DFT results

Within MACE-MPA-0+D3(BJ) (machine-learned potential), In2TeSe (R3m) (remark: without LO-TO splitting) is found to have a highest-frequency Γ mode without LO–TO splitting of 202 cm^-1. TiTa2NbN4 (P2/m) was studied in GGA-PBEsol, where its density equals 11.35 g/cc, its average distance from each atom to its closest neighbor equals 2.155 Å, its lattice parameter along the a axis equals 5.302 Å, its b-axis length equals 3.066 Å, its c-axis length equals 5.330 Å and its β (conventional cell) equals 109.4 deg. RuCo (P3m1, no. 156) (-2% biaxial strain in the (0001) plane) was studied in PET-OMat-S (machine-learned potential), where its mean atomic volume equals 12.1 Å3/atom. Cu2InGaO4 (P-3m1) (-2.4% biaxial strain in the (0001) plane) was studied in GGA-PBE, where its lowest optical-branch frequency at the BZ center (negative for an imaginary mode) equals 42.92 cm^-1. Within GGA-PBE, orthorhombic cesium lead bromide (+2% uniaxial strain along [100], other dimensions held) (remark: doubtful: the result may have an error that comes from the set-up or the analysis) is found to have a m_e* of 0.68 m0. Within r²SCAN, BaSnHf2O6 (Pmm2, no. 25) is found to have a m_e* of 0.89 m0. Within GGA-PBE, MgZn5O6 (P31m, no. 157) (-0.75% biaxial strain in the (0001) plane) is found to have an ε_⊥ (normal to the (0001) plane) of 0.709 %. When SrSi2 (P4132) is measured, the volume is 23.04 Å³/atom (diffraction). Within PET-OMat-S (machine-learned potential), alpha-strontium disilicide is found to have a mean atomic volume of 23.5 Å3/atom. Nb2MnFe (P4/mmm) was studied in PET-OMat-S (machine-learned potential), where its lowest optical-branch frequency at the BZ center (negative for an imaginary mode) equals 117.1 cm^-1. Within GGA-PBE, MoCo (R-3m, no. 166) (remark: not the ground state) is found to have a density of 9.647 g/cc, an average distance from each atom to its closest neighbor of 2.647 Å, a lattice parameter along the a axis of 2.676 Å, a c-axis length of 12.90 Å and an average Co-site bond length (12 nearest neighbors) of 2.662 Å. Na4SnO3 (Cc) was studied in GGA-PBEsol, where its computed smallest valence-to-conduction band gap at the same k-point equals 1.991 eV. Within MACE-MPA-0 (machine-learned potential), Sr2Pb2As3Cl3 (Cm, no. 8) is found to have a mean atomic volume of 30.4 Å3/atom. LiNiP (P4/nmm, no. 129) was studied in rSCAN, where its density of electronic states g(E) within roughly 0.2 eV on either side of the Fermi level equals 0.669 states/eV per atom. Within vdW-DF-cx, potassium tetrafluoropalladate(II) (K2PdF4) (I4/mmm, no. 139) is found to have a density of electronic states g(E) within roughly 0.2 eV on either side of the Fermi level of 0.238 states/eV per atom. Mg6AuCu (P4/mmm, no. 123) was studied in EAM (force field), where its elastic modulus C44 equals 34.49 GPa. Within r²SCAN, ordered Ge0.125Si0.875 (Pmm2, no. 25) is found to have a K_0 of 94 GPa. Within GGA-PBEsol, ScGa3Al2As6 (P3m1, no. 156) is found to have a lowest optical-branch frequency at the BZ center (negative for an imaginary mode) of 17.25 cm^-1. spinel tricobalt tetrasulfide (+1.5% uniaxial strain along [001]) was studied in GGA-PBEsol, where its density of electronic states g(E) within roughly 0.4 eV on either side of the Fermi level equals 0.603 states/eV per atom, its energy difference ΔE with respect to the unstrained lattice equals 1.394 meV per atom and its uniaxial normal stress (compression negative) equals 2.415 GPa. CrFeCN (P3m1, no. 156) (-2.4% biaxial strain in the (0001) plane) was studied in LDA, where its computed bandgap energy equals 0.00 eV. In experiments on GaAs (F-43m), the longitudinal speed of sound is 5.24 km/s, the transverse speed of sound is 3.35 km/s (300 K) and the Debye temperature is 344 K (0 K). wurtzite gallium arsenide was studied in GGA-PBEsol, where its v_L (polycrystal) equals 4.890 km/s, its v_t (polycrystal) equals 2.841 km/s and its Debye temperature (elastic) equals 331.6 K. InGaAlAs3 (P3m1, no. 156) was studied in GGA-PBEsol, where its ΔE_f equals -0.29 eV atom⁻¹. Within GGA-PBEsol, Li4Co3OF8 (Cm) (+1% biaxial strain in the (100) plane) is found to have a computed bandgap energy of 0.18 eV. When unstrained ZnS (phase not stated) is measured, the electronic permittivity is 5.17. wurtzite zinc sulfide (-2.4% biaxial strain in the (0001) plane) was studied in GGA-PBEsol, where its lowest optical-branch frequency at the BZ center (negative for an imaginary mode) equals 68.74 cm^-1 and its one-third of the trace of the high-frequency dielectric tensor equals 6.027. potassium fluoride (KF) (Fm-3m, no. 225) was studied in GGA-PBE (remark: doubtful), where its direction-averaged hole mass m_h (harmonic mean) equals 2.971 m0. calcium titanate (CaTiO3) (R3m, no. 160) was studied in BLYP, where its direction-averaged hole mass m_h (harmonic mean) equals 1.317 m0. ZnReN2 (P63/mmc) was studied in PET-MAD-S 1.6 (machine-learned potential) (remark: doubtful: it relaxed to a cell whose proportions differ from the given one's by over 8%), where its modulus of rigidity (Hill average) equals 117.2 GPa, its VRH-averaged elastic modulus E equals 305.6 GPa, its elastic modulus C11 equals 529.0 GPa, its elastic modulus C12 equals 190.0 GPa, its elastic modulus C13 equals 136.6 GPa and its elastic modulus C33 equals 392.3 GPa. NbSeTe (P-6m2) was studied in LDA, where its density of electronic states g(E) within roughly 0.2 eV on either side of the Fermi level equals 1.070 states/eV per atom. When CdS (P63mc) is measured, the C33 is 93.7 GPa (wurtzite), the C44 is 15 GPa (wurtzite, 300 K), the Poisson's ratio is 0.38, the longitudinal speed of sound is 4500 m/s (hexagonal, point group 6mm, single crystal, extensional mode), the transverse speed of sound is 1800 m/s (hexagonal, class 6mm, piezoelectrically stiffened shear mode v4D) and the Debye temperature is 219 K. Within GGA-PBE, wurtzite cadmium sulfide is found to have an elastic modulus C33 of 87.25 GPa, an elastic modulus C44 of 15.22 GPa, an isotropic Poisson ratio (VRH) of 0.354, a v_L (polycrystal) of 4.088 km/s, a v_t (polycrystal) of 1.944 km/s and a Debye temperature (elastic) of 220.0 K. Rb2AgSbO4 (P2_1/m, no. 11) (on the lattice of Rb2AgAsO4) was studied in revTPSS, where its computed smallest valence-to-conduction band gap at the same k-point equals 0.857 eV. In2SeS (Pnma) was studied in rev-vdW-DF2, where its mean atomic volume equals 28.5 Å3/atom. TaNbAs2P2 (Cm, no. 8) was studied in SevenNet-0 (machine-learned potential), where its modulus of rigidity (Hill average) equals 42.66 GPa and its VRH-averaged elastic modulus E equals 116.3 GPa. Na3Cu5O4 (Cm, no. 8) (-0.8% biaxial strain in the (001) plane) was studied in HSEsol, where its computed smallest valence-to-conduction band gap at the same k-point equals 2.222 eV.